Task: estimate the r²SCAN result for hexagonal pentatitanium trisilicide.
Answer: unit-cell parameter a 7.448 Å, cell length c 5.116 Å, volumetric mass density 4.372 g/cc and average nearest-neighbor distance 2.560 Å
In the lab, Ti5Si3 (P63/mcm) shows a = 7.444, c = 5.143 Å (hexagonal) and a density of 4.32 g/cm³ (pycnometry).

Task: estimate the r²SCAN result for CuPdHf (space group I4mm, no. 107).
Answer: unit-cell parameter a 3.379 Å, cell length c 8.359 Å, volumetric mass density 12.13 g/cc and average nearest-neighbor distance 2.763 Å

Task: estimate the r²SCAN result for FeAlAg2Cl6I2 (space group P1, no. 1) (no spin).
Answer: unit-cell parameter a 5.885 Å, lattice parameter b 6.012 Å, cell length c 20.76 Å, volumetric mass density 3.484 g/cc and average nearest-neighbor distance 2.273 Å

Task: estimate the r²SCAN result for Zr2NiGeSi (space group C2/m).
Answer: unit-cell parameter a 9.883 Å, lattice parameter b 3.906 Å, cell length c 9.618 Å, volumetric mass density 6.928 g/cc, average nearest-neighbor distance 2.499 Å and angle β between the conventional lattice vectors a and c 118.0 degrees

Task: estimate the r²SCAN result for ZrHf3O8 (space group R-3m, no. 166).
Answer: unit-cell parameter a 3.570 Å, cell length c 34.97 Å, volumetric mass density 9.741 g/cc, average nearest-neighbor distance 2.178 Å, shortest Hf–X distance (X in the first shell) 2.172 Å and longest Hf bond length in the first coordination shell 2.184 Å

Q: What does GGA-PBEsol give for VFeP2O8F2 (space group P-1, no. 2)?
A: The unit-cell parameter a is 5.009 Å, the lattice parameter b is 5.154 Å, the cell length c is 7.255 Å, the volumetric mass density is 3.378 g/cc and the average nearest-neighbor distance is 1.632 Å.

Task: estimate the r²SCAN result for Ti2NbVO8 (space group P2/m) (+1% biaxial strain in the (001) plane).
Answer: unit-cell parameter a 4.687 Å, lattice parameter b 3.024 Å, cell length c 9.218 Å, volumetric mass density 4.671 g/cc, average nearest-neighbor distance 1.929 Å and shortest V–X distance (X in the first shell) 2.000 Å

Task: estimate the GGA-PBEsol result for VNbF6 (space group I4/mmm, no. 139) (+2% biaxial strain in the (110) plane).
Answer: unit-cell parameter a 5.696 Å, cell length c 8.087 Å, volumetric mass density 3.264 g/cc, average nearest-neighbor distance 2.000 Å, shortest Nb–X distance (X in the first shell) 1.986 Å and longest Nb bond length in the first coordination shell 2.021 Å

Q: What does r2SCAN+rVV10 give for C10HgMn2O10 (space group P-1, no. 2) (+4.5% biaxial strain in the (010) plane)?
A: The unit-cell parameter a is 6.360 Å, the lattice parameter b is 6.017 Å, the cell length c is 9.658 Å, the volumetric mass density is 2.736 g/cc, the average nearest-neighbor distance is 1.268 Å and the shortest O–X distance (X in the first shell) is 1.144 Å.
Experimentally, C10HgMn2O10 (P-1) has a = 6.325 Å (single crystal, single-crystal X-ray diffraction, on the paper's own axes).

Task: estimate the r²SCAN result for GaIn5Sb6 (space group C222, no. 21) (+3% biaxial strain in the (010) plane).
Answer: unit-cell parameter a 6.681 Å, lattice parameter b 18.84 Å, cell length c 6.685 Å, volumetric mass density 5.424 g/cc, average nearest-neighbor distance 2.799 Å and shortest Sb–X distance (X in the first shell) 2.717 Å

Q: What does r2SCAN+D3(BJ) give for MoNbTaZrS8 (space group Pmm2, no. 25)?
A: The unit-cell parameter a is 3.341 Å, the lattice parameter b is 12.27 Å, the cell length c is 5.820 Å, the volumetric mass density is 4.995 g/cc and the average nearest-neighbor distance is 2.461 Å.

Q: What does GGA-PBEsol give for AlCo8 (space group I4/mmm, no. 139) (spins ferromagnetic)?
A: The unit-cell parameter a is 7.409 Å, the cell length c is 3.474 Å, the volumetric mass density is 8.681 g/cc and the average nearest-neighbor distance is 2.392 Å.

Task: estimate the r²SCAN result for AlMnB (space group C2/m, no. 12) (+3.6% biaxial strain in the (001) plane).
Answer: unit-cell parameter a 7.802 Å, lattice parameter b 3.033 Å, cell length c 5.445 Å, volumetric mass density 4.782 g/cc, average nearest-neighbor distance 1.990 Å and shortest Al–X distance (X in the first shell) 2.183 Å

Q: What does GGA-PBEsol give for Cu4Co2Ni5 (space group Cm, no. 8)?
A: The unit-cell parameter a is 12.63 Å, the lattice parameter b is 3.498 Å, the cell length c is 5.526 Å, the volumetric mass density is 9.375 g/cc, the average nearest-neighbor distance is 2.433 Å and the angle β between the conventional lattice vectors a and c is 105.1 degrees.

Q: What does HSE06+D3 give for GeCl3 (space group R-3, no. 148) (at 1 GPa)?
A: The unit-cell parameter a is 6.197 Å, the cell length c is 20.92 Å, the volumetric mass density is 2.562 g/cc, the average nearest-neighbor distance is 2.117 Å, the shortest Ge–X distance (X in the first shell) is 2.117 Å and the longest Ge bond length in the first coordination shell is 2.117 Å.

Task: estimate the r2SCAN+rVV10 result for InGeTe3 (space group P-31m, no. 162) (+0.5% biaxial strain in the (0001) plane).
Answer: unit-cell parameter a 7.187 Å, cell length c 7.194 Å, volumetric mass density 5.885 g/cc, average nearest-neighbor distance 2.636 Å, shortest Te–X distance (X in the first shell) 2.583 Å and longest Te bond length in the first coordination shell 2.583 Å

Q: What does GGA-PBEsol give for Sn2In3AlMn6Zr (space group P-6m2, no. 187) (spins alternating (0001) planes)?
A: The unit-cell parameter a is 5.284 Å, the cell length c is 8.786 Å, the volumetric mass density is 8.049 g/cc and the average nearest-neighbor distance is 2.657 Å.

Task: estimate the HSE result for calcium squarate (space group I4_1/amd, no. 141).
Answer: unit-cell parameter a 6.937 Å, cell length c 10.24 Å, volumetric mass density 2.050 g/cc and average nearest-neighbor distance 1.367 Å
Measurements on it find a = 6.878, c = 10.201 Å (SrADC type, tetragonal, 300 K, X-ray diffraction).

Q: What does r²SCAN give for Co2Pt3Ni2 (space group I4mm)?
A: The unit-cell parameter a is 2.669 Å, the cell length c is 25.30 Å, the volumetric mass density is 15.13 g/cc, the average nearest-neighbor distance is 2.557 Å, the shortest Co–X distance (X in the first shell) is 2.472 Å and the longest Co bond length in the first coordination shell is 2.669 Å.

Task: estimate the HSE result for Zn2AgKF6 (space group P4/mmm, no. 123).
Answer: unit-cell parameter a 4.064 Å, cell length c 8.124 Å, volumetric mass density 4.848 g/cc and average nearest-neighbor distance 2.194 Å

Task: estimate the HSE result for HfCdCu2Se4 (space group I-42m, no. 121) (-1% uniaxial strain along [001]).
Answer: unit-cell parameter a 5.903 Å, cell length c 11.34 Å, volumetric mass density 6.169 g/cc, average nearest-neighbor distance 2.494 Å, shortest Se–X distance (X in the first shell) 2.463 Å and longest Se bond length in the first coordination shell 2.657 Å

Task: estimate the HSE06+D3 result for CH6N4O4 (space group P21/c).
Answer: unit-cell parameter a 3.625 Å, lattice parameter b 13.71 Å, cell length c 10.75 Å, volumetric mass density 1.745 g/cc, average nearest-neighbor distance 1.123 Å and angle β between the conventional lattice vectors a and c 100.2 degrees
When CH6N4O4 (P21/c) is measured, a = 3.701, b = 13.875 Å (single crystal, 296 K, single-crystal X-ray diffraction, on the paper's own axes).

Q: What does r2SCAN+D3(BJ) give for gray arsenic (space group R-3m, no. 166) (+2% uniaxial strain along [1-100])?
A: The unit-cell parameter a is 3.807 Å, the cell length c is 10.52 Å, the volumetric mass density is 5.731 g/cc, the average nearest-neighbor distance is 2.509 Å, the shortest As–X distance (X in the first shell) is 2.509 Å and the longest As bond length in the first coordination shell is 2.546 Å.
In experiments on unstrained As (grey metallic (rhombohedral), R-3m), the density is 5.72 g/cm³. In experiments on unstrained As (α (metallic, rhombohedral), R-3m), a = 3.76, c = 10.548 Å (299 K).

Q: What does HSE give for FeAcLiH6 (space group P3m1, no. 156) (-0.5% uniaxial strain along [0001])?
A: The unit-cell parameter a is 4.790 Å, the cell length c is 4.449 Å, the volumetric mass density is 5.556 g/cc, the average nearest-neighbor distance is 1.746 Å, the shortest Li–X distance (X in the first shell) is 1.971 Å and the longest Li bond length in the first coordination shell is 1.971 Å.

Task: estimate the HSE result for AlIn5P4As2 (space group P3m1, no. 156) (+3% biaxial strain in the (11-20) plane).
Answer: unit-cell parameter a 4.245 Å, cell length c 21.07 Å, volumetric mass density 4.527 g/cc, average nearest-neighbor distance 2.553 Å, shortest In–X distance (X in the first shell) 2.574 Å and longest In bond length in the first coordination shell 2.692 Å

Task: estimate the r²SCAN result for SrPd2Sn2 (space group P4/nmm).
Answer: unit-cell parameter a 4.667 Å, cell length c 10.69 Å, volumetric mass density 7.672 g/cc and average nearest-neighbor distance 2.844 Å

Q: What does r2SCAN+rVV10 give for CdPb2I6 (space group P-31m, no. 162)?
A: The unit-cell parameter a is 7.764 Å, the cell length c is 7.035 Å, the volumetric mass density is 5.825 g/cc and the average nearest-neighbor distance is 3.074 Å.

Task: estimate the r²SCAN result for Sn3PdP4 (space group Fmm2, no. 42).
Answer: unit-cell parameter a 8.162 Å, lattice parameter b 8.166 Å, cell length c 11.56 Å, volumetric mass density 5.054 g/cc and average nearest-neighbor distance 2.420 Å

Q: What does r²SCAN give for Zr2AuGa3 (space group R-3m) (+1.2% biaxial strain in the (11-20) plane)?
A: The unit-cell parameter a is 5.333 Å, the cell length c is 13.07 Å, the volumetric mass density is 9.204 g/cc, the average nearest-neighbor distance is 2.790 Å, the shortest Zr–X distance (X in the first shell) is 3.083 Å and the longest Zr bond length in the first coordination shell is 3.301 Å.

Task: estimate the GGA-PBEsol result for Ni2PdB (space group Cmcm, no. 63).
Answer: unit-cell parameter a 2.955 Å, lattice parameter b 8.249 Å, cell length c 6.658 Å, volumetric mass density 9.602 g/cc and average nearest-neighbor distance 2.086 Å

Task: estimate the r²SCAN result for chromium monosilicide (space group P2_1/c, no. 14).
Answer: unit-cell parameter a 4.471 Å, lattice parameter b 4.439 Å, cell length c 5.304 Å, volumetric mass density 5.682 g/cc, average nearest-neighbor distance 2.365 Å and angle β between the conventional lattice vectors a and c 117.2 degrees
Experiment gives CrSi (B20, P213) a density of 5.22 g/cm³.

Q: What does r²SCAN give for VCsAs2O7 (space group C2, no. 5)?
A: The unit-cell parameter a is 7.590 Å, the lattice parameter b is 8.560 Å, the cell length c is 6.303 Å, the volumetric mass density is 3.614 g/cc, the average nearest-neighbor distance is 1.845 Å and the angle β between the conventional lattice vectors a and c is 90.52 degrees.